Computed values

| Compound | Space group | Case | Functional | Remark | Result | observed |
|---|---|---|---|---|---|---|
| tetragonal CuCo3 | P4/mmm, no. 123 | - | SCAN | - | net magnetic moment μ 1.3 μ_B/atom | - |
| rhombohedral MgSiN2 (magnesium silicon nitride) | R3m, no. 160 | - | DFT (PBE) | without LO-TO splitting | highest optical phonon frequency at Γ 1031 cm^-1 | MgSiN2 (wurtzite-derived orthorhombic, Pna21): highest zone-centre phonon 1026 cm⁻¹ (powder, Raman) |
| ZrWO5 | Pm | - | PET-OMat-S (machine-learned potential) | - | compression modulus 102 GPa | - |
| tetragonal K2TaNbO6 | P4/mmm, no. 123 | - | RPBE | - | mean atomic volume 13 Å3/atom | - |
| orthorhombic TiMoB4 | Pmmm, no. 47 | - | DFT (PBEsol) | - | mean atomic volume 8 Å3/atom | - |
| rhombohedral Li2VNbO6 | R-3, no. 148 | - | DFT (PBEsol) | without LO-TO splitting | highest optical phonon frequency at Γ 866 cm^-1 | - |
| WMoSeTe3 | P3m1 | -2.25% biaxial strain in the (0001) plane, other dimensions held | rev-vdW-DF2 | - | computed direct gap E_g,dir 0.928 eV | - |
| tetragonal NbWO4 | I-4m2, no. 119 | +2.25% uniaxial deformation along [100] | DFT-LDA | - | c lattice constant 8.313 Å; mass density 8.632 g/cm^3; average nearest-neighbor distance ⟨d_NN⟩ 1.978 Å; shortest O–neighbor distance in the first coordination shell 1.961 Å; longest O–neighbour distance in the first coordination sphere 2.124 Å; mean transverse normal strain -0.230 % | - |